First-principles data

Compound; Space group; Case; Theory; Result; measured
Sc4PSe3; Pm-3m, cubic; +2% biaxial strain in (111), no Poisson relaxation; HSE03; calculated band gap 0.00 eV; -
AlAgPdHf; F-43m, cubic; under 20 GPa; LDA; lowest optical phonon at the zone centre (negative if imaginary) 134.3 cm⁻¹; -
YLaO2BrI; Imm2, orthorhombic; -; vdW-DF-cx; highest zone-centre vibration of the computed cell 564.5 cm⁻¹; -
Bi3O4Br; P4/mmm, tetragonal; -; LDA; "shear modulus (Hill average) 38.70 GPa; Young's modulus (Hill average) 99.23 GPa; elastic constant C11 160.1 GPa; elastic constant C12 92.00 GPa; elastic constant C13 38.97 GPa"; -
ZrC2; P6/mmm, hexagonal; -; BEEF-vdW; volume 9.9 Å³ per atom; -
Al2Cu2ZrY; P-6m2, hexagonal; -; LDA; density of states within about 0.2 eV of the Fermi level 0.806 states/eV per atom; -
β-InCl; Cmcm; -; LDA; volume 26.2 Å³ per atom; InCl (P213): volume 29.56 Å³/atom (diffraction)
Co4Ga3Ge; P4/mmm; +0.5% uniaxial strain along [110]; HSE12s; calculated band gap 0.00 eV; -